First-principles data

Calculations on Au<sub>2</sub>Ga<sub>2</sub>MgSr (P-3m1, no. 164) with DFT (PBEsol) yield an atomic volume of 21.0 Å^3/atom.

With PET-OMAD-S (machine-learned potential), we obtain for La<sub>4</sub>RuZn<sub>2</sub> (C2/m, no. 12) an atomic volume of 24.6 Å^3/atom.

With r2SCAN meta-GGA, we obtain for AuCu<sub>3</sub>PdPt (I4/mmm, no. 139) an atomic volume of 13.7 Å^3/atom.

With PET-MAD-S 1.6 (machine-learned potential), we obtain for BaZn2AlSn (I4mm) an atomic volume of 24.0 Å^3/atom.

Calculations on Co3NiCu3 (R3m) with MACE-MPA-0 (machine-learned potential) yield an atomic volume of 11.3 Å^3/atom.

Calculations on CuO<sub>2</sub>Rb (P2<sub>1</sub>/m, no. 11) with MACE-MPA-0 (machine-learned potential) yield an atomic volume of 20.1 Å^3/atom. In experiments on CuO2Rb (Cmcm), the volume is 19.50 Å³/atom (diffraction).

Calculations on SeSnTe (P2<sub>1</sub>/m, no. 11) with DFT-LDA yield an atomic volume of 27.9 Å^3/atom.

With MACE-MPA-0 (machine-learned potential), we obtain for CoRhTi (P2/c, no. 13) an atomic volume of 13.4 Å^3/atom.

With PET-OMAD-S (machine-learned potential), we obtain for Li<sub>2</sub>CN<sub>2</sub> (lithium carbodiimide) (I4/mmm, no. 139) an atomic volume of 11.6 Å^3/atom. Experimentally, it has a volume of 11.78 Å³/atom (diffraction).

With HSE06 hybrid DFT, we obtain for Se<sub>2</sub>SmTl (R-3m, no. 166) an atomic volume of 30.4 Å^3/atom.

With r2SCAN+D3(BJ), we obtain for Pt<sub>2</sub>S<sub>3</sub>Se (Cm, no. 8) an atomic volume of 19.2 Å^3/atom.

Calculations on InNOZn (Pca2<sub>1</sub>, no. 29) with MACE-MPA-0 (machine-learned potential) yield an atomic volume of 14.3 Å^3/atom.